| Formula | Symmetry | System | Functional | Remark | Result | measured |
|---|---|---|---|---|---|---|
| hexagonal diamond Si | P63/mmc | -1.5% biaxial strain in the (0001) plane | rMS-RPBEl | - | atomic volume 20 Å^3/atom | unstrained Si (Fd-3m): volume = 20.02 Å³/atom (298 K, diffraction) |
| CdTe (cadmium(II) telluride) | - | +1.5% shear strain between [001] and [110] | optB88-vdW | doubtful: the differences between the cells may be largely numerical noise or rounding; without LO-TO splitting | top zone-centre optical mode 134 cm-1 | unstrained CdTe (F-43m): highest zone-centre phonon = 141 cm⁻¹ (Raman scattering) |
| Zn2HgAsI3 | Pm | - | PBEsol | - | polycrystalline shear wave velocity 1.233 km/s; Debye temperature (elastic) 127.4 K | - |
| Nb4Mo3Pt | Pmmm | +1.5% biaxial strain in the (001) plane | PBEsol | - | atomic volume 17 Å^3/atom | - |
| monteponite (cadmium monoxide) | - | -0.75% biaxial strain in the (110) plane | HSE06 | - | wavenumber of the lowest-lying optical phonon at the Brillouin zone centre (negative if imaginary) 245.2 cm-1 | - |
| cubic perovskite barium metasilicate | - | - | PBEsol | - | atomic volume 11 Å^3/atom | - |
| InGaS2 | R3m | -3% biaxial strain in the (0001) plane, other dimensions held | LDA | - | calculated energy gap 1.3 eV | - |
| Ti2NbSn | P4/mmm | - | PBEsol | - | elastic stiffness c13 90.37 GPa; elastic stiffness c33 217.7 GPa; elastic stiffness c44 77.15 GPa; intraband plasma frequency ω_p (isotropic average) 4.018 eV; in-plane Drude plasma frequency 4.178 eV; ω_p ∥ c 3.676 eV | - |